Calculated properties

1. ordered W₀.₅Mo₀.₅SeTe in P-6m2: optB88-vdW bulk modulus K 43 GPa
2. LiMg₂ in P-3m1: PBEsol bulk modulus K 28 GPa
3. NiAs₂ in Fm-3m: MACE-MPA-0 (machine-learned potential) bulk modulus K 120 GPa
4. wurtzite HgS: PBE bulk modulus K 50 GPa [experimental value: HgS (cinnabar, P3121): bulk modulus = 19.4 GPa (diamond-anvil powder XRD)]
5. cubic CaTiO₃ in Pm-3m: r2SCAN bulk modulus K 195 GPa [experimental value: CaTiO3 (orthorhombic perovskite, Pnma): bulk modulus = 170.9 GPa (single crystal, single-crystal XRD equation of state)]
6. AgSO₃ in P2₁/m: MACE-MPA-0+D3(BJ) (machine-learned potential) bulk modulus K 48 GPa
7. Pb₂GeSSe₂ in Immm: MACE-MPA-0 (machine-learned potential) bulk modulus K 51 GPa
8. LaCrTeO6 in P-31m: MACE-MPA-0 (machine-learned potential) bulk modulus K 72 GPa
9. ordered Ga₀.₅Al₀.₅P in P3m1, with the lattice vectors of GaAlAs₂: PBE bulk modulus K 43 GPa
10. MoSi4C5 in P3m1: GFN1-xTB (tight binding) bulk modulus K 173 GPa
11. InGa₂Sb₃ in R3: MACE-MPA-0 (machine-learned potential) bulk modulus K 46 GPa
12. ordered Mg₀.₅Zn₀.₅Se in P4/mmm: PET-OMAD-S (machine-learned potential) bulk modulus K 70 GPa
13. Ge11Sn in Cm: SevenNet-0 (machine-learned potential) bulk modulus K 42 GPa
14. wurtzite AlP in P63mc: PET-OMAD-S+D3(BJ) (machine-learned potential) bulk modulus K 86 GPa [experimental value: AlP (F-43m): bulk modulus = 95 GPa]
15. ordered Ga₀.₅In₀.₅N in R-3m: PBEsol bulk modulus K 200 GPa
16. Ta₂SiN in P4/mmm: PET-OMat-S (machine-learned potential) bulk modulus K 236 GPa
17. rock-salt ScP in Fm-3m: LDA bulk modulus K 111 GPa
18. WC-type WN: MACE-MPA-0 (machine-learned potential) bulk modulus K 501 GPa [experimental value: bulk modulus = 383 GPa]
19. GaTaC₂ in P6₃mc: PET-OMat-S (machine-learned potential) bulk modulus K 152 GPa
20. ordered Nb₀.₅Ta₀.₅C in P4/mmm: PBEsol bulk modulus K 333 GPa
21. rock salt TiN: MACE-MPA-0 (machine-learned potential) bulk modulus K 242 GPa [experimental value: bulk modulus = 318 GPa (rock-salt)]
22. Ag3Bi in Pm-3m: PET-OMAD-S (machine-learned potential) bulk modulus K 82 GPa
23. ordered Hf₀.₅Zr₀.₅N in C2: SevenNet-0 (machine-learned potential) bulk modulus K 269 GPa
24. FePtNi2 in C2/m: EAM (force field) bulk modulus K 188 GPa